Q: What does SCAN+rVV10 give for rhombohedral BaBiO3 (R-3)?
A: The volume per atom is 16.5 Å³ per atom.
In the lab, it shows a volume of 16.58 Å³/atom (diffraction).

Q: What does r2SCAN+D3(BJ) give for C4HClN2S2 (P2_1/c) (external pressure of 1.5 GPa)?
A: The volume per atom is 14.5 Å³ per atom.
In the lab, C4HClN2S2 (P21/c) at ambient pressure shows a volume of 16.40 Å³/atom (100 K, diffraction).

Task: estimate the GGA-PBEsol result for Hg3 S1 Te3 Zn1 (Pmm2).
Answer: volume per atom 30.2 Å³ per atom

Task: estimate the PET-OMat-S (machine-learned potential) result for Co2 In2 Pd3 (C2/m).
Answer: volume per atom 15.6 Å³ per atom

Q: What does HISS give for As1 Bi1 O5 Pb1 (P-1)?
A: The volume per atom is 16.5 Å³ per atom.

Task: estimate the GGA-PBEsol result for Ti5Al (Cmmm) (+0.8% biaxial strain in the (001) plane).
Answer: volume per atom 16.4 Å³ per atom

Q: What does GGA-PBEsol give for Cu5 Mo1 Nb6 (Immm)?
A: The volume per atom is 15.0 Å³ per atom.

Task: estimate the r²SCAN result for ZnAl2SnN4 (Pm) (+1% biaxial strain in the (001) plane).
Answer: volume per atom 12.1 Å³ per atom

Task: estimate the PET-OMat-S (machine-learned potential) result for Co8 Mn4 Si1 Sn3 (R-3m).
Answer: volume per atom 12.9 Å³ per atom

Q: What does GGA-PBEsol give for Au5 Si1 Zn4 (P4/mmm)?
A: The volume per atom is 15.5 Å³ per atom.

Q: What does MACE-MPA-0 (machine-learned potential) give for V5Ru2Fe (I4/mmm) (-2% uniaxial strain along [001])?
A: The volume per atom is 13.0 Å³ per atom.

Task: estimate the GGA-PBEsol result for B8 Cr1 Mo1 (Pmn2_1) (external pressure of 8 GPa).
Answer: volume per atom 7.6 Å³ per atom

Q: What does HSE06 give for Hg2 Si1 Te4 (I-42m)?
A: The volume per atom is 34.7 Å³ per atom.

Task: estimate the vdW-DF-C09 result for Al1 Pt8 (I4/mmm) (uniaxial strain ε = -2% along [001]).
Answer: volume per atom 14.9 Å³ per atom

Q: What does r2SCAN+D3(BJ) give for As2 Cd1 S4 (R-3m)?
A: The volume per atom is 20.2 Å³ per atom.

Task: estimate the LDA+U result for Cl1 Fe1 O1 (P2/c).
Answer: volume per atom 15.4 Å³ per atom
Experimentally, Cl1 Fe1 O1 (Pmmn) has a volume of 16.47 Å³/atom (diffraction).

Q: What does r²SCAN give for Ba1 Cl1 Sb1 Sr1 (R3m)?
A: The volume per atom is 37.6 Å³ per atom.

Q: What does r²SCAN give for Ag3 Hf1 (P4/nmm)?
A: The volume per atom is 18.5 Å³ per atom.

Q: What does mBEEF give for 4H-Ag (P63/mmc) (-2% uniaxial strain along [0001])?
A: The volume per atom is 17.4 Å³ per atom.
Experiment gives unstrained Ag (P63/mmc) a volume of 18.04 Å³/atom (diffraction).

Q: What does r²SCAN give for PdCo6 (C2/m)?
A: The volume per atom is 11.5 Å³ per atom.

Q: What does r2SCAN+D3(BJ) give for C6H8N2O2 (P21/c) (-2% biaxial strain in the (010) plane)?
A: The volume per atom is 8.1 Å³ per atom.
When unstrained C6H8N2O2 (P21/c) is measured, the volume is 9.31 Å³/atom (293 K, diffraction).

Q: What does EAM (force field) give for Au1 Ni1 (Pm-3m)?
A: The volume per atom is 13.9 Å³ per atom.

Task: estimate the GGA-PBEsol result for Bi1 P2 Y3 (P-3m1).
Answer: volume per atom 24.4 Å³ per atom

Q: What does GGA-PBEsol give for Cd6MgZnS6Se2 (Fmm2) (+1.2% biaxial strain in the (010) plane)?
A: The volume per atom is 24.7 Å³ per atom.

Q: What does r²SCAN give for Pd6Cu2B (Fm-3m) (+2% biaxial strain in the (001) plane)?
A: The volume per atom is 14.0 Å³ per atom.

Task: estimate the MEAM (force field) result for B20 PtAl (uniaxial strain ε = -0.8% along [001]).
Answer: volume per atom 14.5 Å³ per atom

Q: What does GGA-PBEsol give for As2 In3 P1 (Imm2)?
A: The volume per atom is 27.3 Å³ per atom.

Task: estimate the r2SCAN+D3(BJ) result for As2 Te1 (P-3m1) (external pressure of 0.5 GPa).
Answer: volume per atom 24.4 Å³ per atom

Task: estimate the EAM (force field) result for Co1 Fe2 Ni3 Pt2 (Pmmm) (external pressure of 8 GPa).
Answer: volume per atom 11.2 Å³ per atom

Q: What does SevenNet-l3i5 (machine-learned potential) give for Al3 Ni1 Pt1 Rh1 (P4mm) (uniaxial strain ε = +1.2% along [110])?
A: The volume per atom is 13.6 Å³ per atom.

Task: estimate the PET-OMat-S (machine-learned potential) result for Cr1 Sb2 Zr6 (P-62m).
Answer: volume per atom 21.6 Å³ per atom

Q: What does r²SCAN give for Na2 O2 Sr1 (P-3m1)?
A: The volume per atom is 15.0 Å³ per atom.